Pb3Hg2S4Se (space group I-4m2) / r²SCAN / V/N 32.4 Å^3/atom
InGeBi (space group Cm) / PBEsol / V/N 25.7 Å^3/atom
FeSi2C6P6 (space group P-31m) / LDA / V/N 16.7 Å^3/atom
Zn2CuGaSe4 (zinc copper gallium selenide) (space group Pmm2) / LDA / V/N 22.1 Å^3/atom
orthorhombic tridymite (SiO2) (space group C2221) / rev-vdW-DF2 / V/N 14.3 Å^3/atom [experiment: volume 15.08 Å³/atom (diffraction)]
SrMgSi (strontium magnesium silicide) (space group Pnma), +1% [100] uniaxial strain / PBEsol / V/N 24.8 Å^3/atom
dimorphite (As4S3), 1.5 GPa / CHGNet 0.3.0+D3(BJ) (machine-learned potential) (remark: doubtful: it relaxed to a cell whose proportions differ from the given one's by over 8%) / V/N 20.2 Å^3/atom [experiment: As4S3 (Pnma) at ambient pressure: volume 26.08 Å³/atom (diffraction)]
Na2HgSiSe3Te (space group Cm) / PBEsol / V/N 27.2 Å^3/atom
YRhH6 (space group R-3m), -2% uniaxial strain along [0001] / PBEsol / V/N 7.8 Å^3/atom
Pd3In intermetallic (space group Pm-3m), +0.8% [111] uniaxial strain / vdW-DF3-opt1 / V/N 15.9 Å^3/atom
CsNa2VSe4 (cesium sodium vanadium selenide) (space group I-42m) / HSE06 / V/N 32.2 Å^3/atom
BiS2 (bismuth sulfide) (space group C2/m) / r2SCAN+D3(BJ) / V/N 26.7 Å^3/atom